## Hg₂Cd₄STe₅ (space group P3m1), -2% uniaxial strain along [0001]
PBE results
ΔE vs. the undeformed cell: 2.258 meV atom⁻¹
uniaxial normal stress (compression negative): -0.934 GPa

## hcp Pd (space group P6₃/mmc)
PBEsol results
atomic volume: 15 Å³/atom
measured: Pd (Fm-3m): volume 14.71 Å³/atom (diffraction)

## PbZrCl6 (space group Pmma)
MACE-MPA-0 (machine-learned potential) results
remark: doubtful: it includes the strain energy of another functional's geometry
formation enthalpy: -1.4 eV atom⁻¹

## Ag₄NaSb₂ (space group R-3m), +3% uniaxial strain along [1-100]
SCAN results
theoretical energy band gap: 0.0 eV

## Pb₂SnSi₃Ge₆ (space group P31m), -0.8% biaxial strain in the (0001) plane
PBEsol results
remark: without LO-TO splitting
top zone-centre optical mode: 346 cm⁻¹

## MoO3 (space group Cmcm), -2.4% biaxial strain in the (010) plane, other dimensions held
rev-vdW-DF2 results
ΔE vs. the undeformed cell: 21.05 meV atom⁻¹
avg. in-plane stress (+ = tension): -10.84 GPa

## Cs2FCl (space group R-3m)
SevenNet-0 (machine-learned potential) results
remark: without LO-TO splitting
top zone-centre optical mode: 158 cm⁻¹

## Fe₂NaRb₂F₇ (space group I4/mmm)
PBE+U results
atomic volume: 16 Å³/atom

## Se (space group P3₁21), -2% biaxial strain in the (0001) plane
PBE+D3(BJ) results
atomic volume: 24 Å³/atom
measured: unstrained Se (P3221): volume 27.10 Å³/atom (diffraction)

## SnIn₇Au₄ (space group P-43m)
PW91 results
density of states N(E) averaged over approximately E_F ± 0.4 eV: 0.364 states/eV per atom

## TiZrMn₂O₆ (space group R3), +1.5% uniaxial strain along [1-100], other dimensions held
PBEsol results
⟨d_NN⟩: 1.990 angstrom
shortest center-to-vertex distance in the Mn coordination polyhedron: 2.054 angstrom
first-shell Mn bond distance (max.): 2.320 angstrom

## ZrGeO₄ (space group Cmmm)
PBE results
formation enthalpy: -2.4 eV atom⁻¹

## AlRu₂Mo (space group Fm-3m)
r²SCAN+rVV10 results
atomic volume: 14 Å³/atom

## SiGe (space group P2₁/m), -1% biaxial strain in the (001) plane
PBEsol results
remark: doubtful: the gap is so narrow that the bands may be inverted
average electron effective mass: 0.26 m_0

## GaScAl2O6 (space group R3), -2.25% biaxial strain in the (0001) plane
LDA results
theoretical smallest valence-to-conduction band gap at the same k-point: 4.992 eV

## Li4MoCrO8 (space group Amm2), -0.8% uniaxial strain along [010]
PBEsol results
length of lattice vector a: 6.299 angstrom
lattice constant b: 5.760 angstrom
length of lattice vector c: 8.571 angstrom
calculated density: 3.244 g/cm³
⟨d_NN⟩: 1.783 angstrom
shortest center-to-vertex distance in the O coordination polyhedron: 1.643 angstrom

## Ag₂As₂S₃Te₃ (space group Cm)
PBE results
formation enthalpy: 0.0 eV atom⁻¹

## ZrNbPb₂O₆ (space group P4/mmm)
rVV10 results
remark: doubtful: it includes the strain energy of another functional's geometry
formation enthalpy: -2.4 eV atom⁻¹

## rock-salt CsF
PBE results
atomic volume: 28 Å³/atom
measured: volume 27.11 Å³/atom (diffraction)

## In₃SbSeTe₅ (space group Cm)
PBE results
atomic volume: 34 Å³/atom

## ZnHgSTe (space group P3m1), +0.75% biaxial strain in the (0001) plane
r2SCAN results
strain along the (0001) plane normal: -0.512 %

## layered perovskite MoSr₂O₄, +1.6% biaxial strain in the (100) plane, other dimensions held
SevenNet-l3i5 (machine-learned potential) results
ΔE vs. the undeformed cell: 6.666 meV atom⁻¹
avg. in-plane stress (+ = tension): 4.283 GPa

## Ru₂TaN₃ (space group P-6m2)
PET-OMat-S (machine-learned potential) results
atomic volume: 11 Å³/atom

## NaCl-type HfC
revPBE results
density of states N(E) averaged over approximately E_F ± 0.2 eV: 0.137 states/eV per atom